First-principles data

| crystal | space group | method | remark | bulk modulus K [GPa] | measured |
|---|---|---|---|---|---|
| cubic perovskite BaSnO3 | - | hybrid DFT (HSE06) | - | 160 | bulk modulus 145.87 GPa (ceramic, 298 K, 95% dense, derived from measured E and G) |
| zircon ErVO4 | - | rev-vdW-DF2 | - | 143 | bulk modulus 134 GPa (single crystal, single-crystal XRD in helium) |
| rock-salt BaSe | Fm-3m, no. 225 | vdW-DF-cx | - | 40 | bulk modulus 39.6 GPa (298 K, isothermal) |
| Ta4AlC3 MAX phase | - | revPBE | - | 229 | bulk modulus 261 GPa (powder, anvil cell compression) |
| BeAl2O4 | Pnma | DFT (PBEsol) | - | 224 | bulk modulus 242 GPa (chrysoberyl, single crystal, isothermal, pressure derivative assumed 4, static compression) |
| rock-salt PbSe | Fm-3m, no. 225 | B3LYP | - | 45 | bulk modulus 54.1 GPa |
| ZrB12 | Fm-3m | vdW-DF3-opt2 | - | 237 | bulk modulus 234 GPa (from elastic constants measured at low temperature) |
| scheelite-type BaMoO4 | I41/a | revPBE, under hydrostatic pressure | - | 48 | bulk modulus 56 GPa (scheelite, high-pressure synchrotron powder X-ray diffraction) |
| delafossite PdCrO2 | - | BEEF-vdW, Reuss's bound, as under hydrostatic pressure | - | 149 | - |
| antifluorite Mg2Sn | Fm-3m, no. 225 | r2SCAN+D3 | - | 48 | bulk modulus 41.3 GPa (Voigt average from measured stiffnesses) |
| C15 CaAl2 | - | DFT (r2SCAN) | - | 62 | bulk modulus 47 GPa |
| diopside (CaMgSi2O6) | C2/c | r2SCAN+D3 | - | 121 | bulk modulus 113 GPa (diopside) |
| Tl | P6_3/mmc, no. 194 | r2SCAN+D4 | - | 34 | bulk modulus 35.9 GPa (hcp) |
| MgCr2O4 | Cmcm | rev-vdW-DF2 | - | 193 | bulk modulus 185.4 GPa (with its pressure derivative fixed at 4, by x-ray diffraction under pressure) |
| Si2ON2 | Cmc2_1, no. 36 | revPBE+D3 | - | 96 | - |
| rutile FeF2 | P4_2/mnm, no. 136 | revPBE+D3 | D3 may have made this false | 94 | bulk modulus 100 GPa |